Computed values

Compound & Symmetry & Case & Functional & Remark & Theoretical band gap [eV] & observed \\
\hline
CSe & Pnma & at 1 GPa & rev-vdW-DF2 & doubtful: two programs disagree under rev-vdW-DF2 & 1.39 & - \\
C$_{2}$H$_{7}$N$_{3}$O$_{2}$ & P$\bar{1}$ & - & r²SCAN & - & 4.00 & - \\
Au1 C12 Cl8 N5 O3 & C2 & - & HSE06+D3(BJ) & - & 2.28 & - \\
NbMoSi2C4 & P3m1 & - & LDA & - & 0.00 & - \\
Ag3 Pt1 & Pm$\bar{3}$m & - & LDA & - & 0.00 & - \\
alpha-Sn & Fd$\bar{3}$m & shear strain of +3% between the [001] and [110] directions & rev-vdW-DF2 & - & 0.00 & unstrained Sn (Fd-3m): band gap 0 eV (at an unstated temperature) \\
Cd2 Fe1 Hg1 Te4 & Pmm2 & uniaxial [010] strain of +0.75% & HISS & - & 1.82 & - \\
C6H8I4Hg2N2 & P-1 & - & rVV10 & - & 1.89 & - \\
Cu2 Ni3 Sn2 & C2/m & P = 9 GPa & HSE12s & - & 0.00 & - \\
Au5 Cr1 & Cmmm & uniaxial strain ∥ [010]: -3.6%, transverse dimensions constant & PBEsol+DMFT & - & 0.00 & - \\
Al1 Ba2 Ni2 & Immm & using the Ca$_{2}$Ni$_{2}$Al cell parameters & r²SCAN & - & 0.00 & - \\
Au3 Ca2 Ga2 Pd1 & P3m1 & - & HSE06 & - & 0.00 & - \\
Al3 In3 P5 Sb1 & P3m1 & (10$\bar{1}$0) plane strained biaxially by -1.5% & HSE06 & - & 0.00 & - \\
C$_{16}$H$_{6}$F$_{4}$N$_{2}$O$_{2}$ & P2$_{1}$/c & P = 6 GPa & HISS & - & 1.77 & - \\
Al2 In1 P1 Sb2 & Cm & - & PBEsol & - & 0.55 & - \\
Ga5N2P2As & Imm2 & -1% uniaxial strain along [010] & evGW@r2SCAN & - & 1.49 & - \\
Ga2 S1 Se1 Te1 & Cc & - & HSE06 & - & 2.77 & - \\
Ag2 Co1 Ni1 & P$\bar{6}$m2 & - & PBEsol & - & 0.00 & - \\
AgTeS2 & Pmn21 & +1% biaxial strain in the (010) plane & r²SCAN & - & 0.00 & - \\
2H-ScCuO2 & P63/mmc & - & CAM-B3LYP & - & 6.93 & ScCuO2 (3-layer polytype, R-3m): optical gap 3.88 eV (powder, UV-vis absorption spectra) \\
Co1 Ge1 V1 & P4$_{2}$/mmc & - & PBEsol+DMFT & - & 0.00 & - \\
La1 Mg2 O6 Ta1 & C2/m & - & M06 & - & 5.36 & - \\
ordered Al$_{0.5}$Ga$_{0.5}$N & P$\bar{3}$m1 & - & LDA (VWN) & - & 1.55 & - \\
C1 Si8 Sn1 & R3m & - & revTPSS & - & 0.00 & - \\
Bi3O & P63/mcm & - & HSE06 & - & 0.00 & - \\
Ba2 Ga2 O5 & Ima2 & using the Ba$_{2}$In$_{2}$O$_{5}$ cell parameters & LDA & - & 0.35 & - \\
B1 Ga2 In3 P6 & P3m1 & - & SG4 & - & 0.00 & - \\
δ-TaN & Fm$\bar{3}$m & P = 5 GPa & HSE06 & - & 0.00 & TaN (NaCl type, Fm-3m) at ambient pressure: band gap 0 eV (a metal, no gap) \\
chalcopyrite CdSiAs2 & I-42d & -2% uniaxial strain along [001] & HSE06 & - & 1.47 & unstrained CdSiAs2 (chalcopyrite, I-42d): band gap 1.51 eV \\
Ag4 Cu1 Mo3 & P2/m & - & PBEsol+DMFT & - & 0.00 & - \\
Cd1 Cr2 O6 V1 & R3 & uniaxial [11$\bar{2}$0] strain of +2% & HSEsol & - & 2.21 & - \\
Sr2TeSe2 & I4/mmm & - & r²SCAN & - & 1.00 & - \\